| crystal | symmetry | theory | Reuss bulk modulus at 300 K by a learned potential [GPa] | expt. |
|---|---|---|---|---|
| BiScO4 | Cmmm | a learned potential, Reuss's bound at 300 K, on a structure that the potential relaxed and DFT didn't | 170.0 | - |
| ZnWO4 | P2/c | a learned potential, Reuss's bound at 300 K, on a structure that the potential relaxed and DFT didn't | 153.1 | bulk modulus = 145 GPa (wolframite, powder, high-pressure x-ray diffraction) |
| Li3Au2In3 | R3m | a learned potential, Reuss's bound at 300 K, on a structure that the potential relaxed and DFT didn't | 62.9 | - |
| Ti3CAs | Cmcm | a learned potential, Reuss's bound at 300 K, on a structure that the potential relaxed and DFT didn't | 162.9 | - |
| BaAg2O2 | I41/amd | a learned potential, Reuss's bound at 300 K, on a structure that the potential relaxed and DFT didn't | 58.3 | - |
| KAg2Cl3 | Immm | a learned potential, Reuss's bound at 300 K, on a structure that the potential relaxed and DFT didn't | 22.0 | - |
| ZrNb3C4 | R-3m | a learned potential, Reuss's bound at 300 K, on a structure that the potential relaxed and DFT didn't | 289.2 | - |
| YCo2Si2 | I4/mmm | a learned potential, Reuss's bound at 300 K, on a structure that the potential relaxed and DFT didn't | 146.2 | - |
| Ti3IrO | Cmcm | a learned potential, Reuss's bound at 300 K, on a structure that the potential relaxed and DFT didn't | 198.1 | - |